DFT results

ordered MoS1.5Se0.5 (Cm, no. 8) was studied in vdW-DF-cx, where its calculated lowest direct band-gap energy E_dir equals 1.461 eV.
Within LDA, GeGa2Te4 (R3m, no. 160) (under biaxial strain of +1.6% in the (0001) plane) is found to have an electronic DOS in a window of about ±0.2 eV centered on the Fermi energy of 0.299 states/eV per atom, a ΔE vs. the undeformed cell of 4.273 meV per atom and an average in-plane normal stress (+ tensile, − compressive) of 1.477 GPa.
Within MACE-MPA-0 (machine-learned potential), ordered PbS0.5Se0.5 (R-3m, no. 166) (uniaxially strained by +4.5% along [0001]) is found to have a ΔE vs. the undeformed cell of 7.469 meV per atom and a uniaxial normal stress (compression negative) of 1.958 GPa.
Within revTPSS, a sheet of WMoO6 (-1.5% biaxial strain in its plane) is found to have a calculated band gap of 1.01 eV.
CdCaC2O6 (R-3, no. 148) was studied in LDA, where its mean atomic volume equals 11.5 Å3/atom.
AlIn4Y3N8 (C222, no. 21) (uniaxially strained by +1.5% along [100]) was studied in HSE06@PBE, where its calculated lowest direct band-gap energy E_dir equals 1.828 eV.
In2GaSb2Bi (Imm2, no. 44) (uniaxially strained by -1.5% along [001]) was studied in PBEsol, where its maximum first-shell bond length around gallium equals 2.749 Å and its mean strain normal to the load axis equals 0.555 %.
ordered Hf0.5Zr0.5O2 (Pc, no. 7) (under biaxial strain of -1.5% in the (001) plane) was studied in PBE, where its ΔE vs. the undeformed cell equals 6.973 meV per atom and its average in-plane normal stress (+ tensile, − compressive) equals -6.657 GPa.
ordered ZrTa0.5Nb0.5N2 (Pmm2, no. 25) was studied in LDA (VWN), where its electronic DOS in a window of about ±0.2 eV centered on the Fermi energy equals 0.327 states/eV per atom.
Ti8CN3 (C222, no. 21) (external pressure of 12 GPa) was studied in PBEsol, where its mean atomic volume equals 11.8 Å3/atom.
A sheet of CdF2 (+2% biaxial strain in its plane) was studied in WC, where its electron effective mass m* equals 0.55 m_e.
Within LDA, ordered Ga1.5Al0.5O3 (R32, no. 155) (50% unlike-species pairs, R32 ordering) (remark: doubtful: it includes the strain energy of another functional's geometry) is found to have a total energy with respect to the R3-ordered phase of 6.488 meV per atom.
In the lab, Sb2S1.5Se1.5 (alloy, Pnma) shows a band gap of 1.33 eV (nanostructure, optical absorption). ordered Sb2S1.5Se1.5 (P2_1/m, no. 11) (under biaxial strain of -0.5% in the (001) plane) was studied in LDA, where its calculated lowest direct band-gap energy E_dir equals 0.853 eV.
Within PBE, Ga2Zn3O6 (R3m, no. 160) is found to have an a of 3.239 Å, a unit-cell edge length c of 42.12 Å, a density ρ of 5.618 g/cm3, a mean NN distance of 1.981 Å, a shortest Ga–neighbor distance in the first coordination shell of 1.870 Å and a maximum first-shell bond length around gallium of 2.103 Å.
Experimentally, GaP (F-43m) has a volume of 20.24 Å³/atom (diffraction). Within PBEsol, zinc-blende gallium phosphide (F-43m, no. 216) is found to have a mean atomic volume of 20.1 Å3/atom.
Within PBEsol, TiCuBaO4 (I4mm, no. 107) (external pressure of 2 GPa) is found to have an electronic DOS in a window of about ±0.2 eV centered on the Fermi energy of 0.092 states/eV per atom.